Computed values

With LDA, we obtain for NOY₂ (R-3m) an E_form of -2.82 eV per atom.
With PET-OMat-S (machine-learned potential), we obtain for ScBiS3 (R3c) an E_form of -1.10 eV per atom.
With r²SCAN, we obtain for K2Tl3InBr6 (C2) (+1% biaxial strain in the (001) plane) a strain energy of 0.356 meV atom⁻¹ and a mean in-plane normal stress in the tension-positive convention of 0.154 GPa.
With r2SCAN+D4, we obtain for Cu₂C₄N₂H₄IBr (P1) a theoretical bandgap energy of 1.01 eV.
With optB88-vdW, we obtain for S₄Se₂TeZn₇ (Cm) an effective mass of electrons of 0.12 m0.
With r²SCAN, we obtain for SiO₂ (silicon dioxide) (Cc) (biaxially strained by +1.6% in the (010) plane) an atomic volume of 15.5 Å^3/atom. As measured, unstrained SiO2 (Cc) has a volume of 14.65 Å³/atom (diffraction).
Calculations on Fe₂InRe (Fm-3m) with PBEsol yield a bulk modulus of 208 GPa.
Calculations on Nb₃O₈Se (C2/m) with r2SCAN+D3(BJ) yield an atomic volume of 13.0 Å^3/atom.
With sX-LDA, we obtain for Cs2NaSbBr6 (Fm-3m) a theoretical bandgap energy of 2.84 eV.
Calculations on CoNi4Al5 (P4/mmm) with HSE06 yield a N(E) within ~0.2 eV of E_F of 0.285 states/eV per atom.
Calculations on HfS₆Ti₂ (P-31m) (lattice parameters set to HfNb₂S₆ values) with rVV10 (remark: without LO-TO splitting) yield a maximum zone-center phonon frequency (no LO-TO splitting) of 336 cm^-1.
With r²SCAN, we obtain for TiIrCu (Cmcm) (at 5 GPa) an atomic volume of 13.6 Å^3/atom.